We ran HSE on FeO (space group C2/c) (remark: without scattering by spins) and found that its a-axis lattice thermal conductivity at room temperature (BTE, HSE06) is 8.09 W/m-K, its κ_lat along the b axis at room temperature from the phonon Boltzmann equation in HSE06 is 8.95 W/m-K, its lattice part of the thermal conductivity parallel to c at room temperature (Boltzmann transport theory, HSE06 hybrid DFT) is 6.36 W/m-K, its average isotopically pure lattice thermal conductivity at room temperature (BTE, HSE06) is 8.16 W/m-K and its maximum directional lattice thermal conductivity κ_lat at room temperature (BTE with HSE06 force constants) is 9.39 W/m-K. Experiment gives FeO (Fm-3m) a thermal conductivity of 2.3 W/(m K) (polycrystal, 298 K, laser flash).
We ran HSE on MgCoGe2O6 (space group No. 15) (remark: without scattering by spins) and found that its a-axis lattice thermal conductivity at room temperature (BTE, HSE06) is 12.08 W/m-K, its κ_lat along the b axis at room temperature from the phonon Boltzmann equation in HSE06 is 7.98 W/m-K, its lattice part of the thermal conductivity parallel to c at room temperature (Boltzmann transport theory, HSE06 hybrid DFT) is 7.70 W/m-K, its average isotopically pure lattice thermal conductivity at room temperature (BTE, HSE06) is 9.58 W/m-K and its maximum directional lattice thermal conductivity κ_lat at room temperature (BTE with HSE06 force constants) is 13.22 W/m-K.